Computed values

Calculations on Y2AgC (R-3m) with MACE-MPA-0 (machine-learned potential) yield a bulk modulus of 65 GPa.
Calculations on RbScCdBr₆ (rubidium scandium cadmium bromide) (P312) with MACE-MPA-0 (machine-learned potential) yield a bulk modulus of 10 GPa.
With rVV10, we obtain for ordered InSe₀.₇₅S₀.₂₅ (Pm) a bulk modulus of 28 GPa.
With SOGGA11, we obtain for ordered Sn₀.₅Ge₀.₅Se₀.₅Te₀.₅ (P4mm) a bulk modulus of 53 GPa.
Calculations on SrCdZn₂Si₂ (strontium cadmium zinc silicide) (P3̄m1) with HSE06 yield a bulk modulus of 58 GPa.
Calculations on Ba₂Ag₂AsBi (P6̄m2) with PBEsol yield a bulk modulus of 45 GPa.
With MACE-MPA-0 (machine-learned potential), we obtain for MnMo₃Co₄ intermetallic (I4/mmm) a bulk modulus of 184 GPa.
Calculations on ordered BeSe₀.₅Te₀.₅ (I4̄2d) with PBEsol yield a bulk modulus of 69 GPa.
With PET-MAD-S 1.6 (machine-learned potential), we obtain for Hg₃STe₂ (Cc) a bulk modulus of 43 GPa.
Calculations on KN3 (R-3m) with WC yield a bulk modulus of 18 GPa. In experiments on KN3 (I4/mcm), the bulk modulus is 18.6 GPa (powder, X-ray equation of state).
Calculations on Cu₂GaAl₂ intermetallic (P3̄m1) with PBEsol yield a bulk modulus of 109 GPa.
Calculations on YInSe₂ (yttrium indium selenide) (R3̄m) with PBEsol yield a bulk modulus of 43 GPa.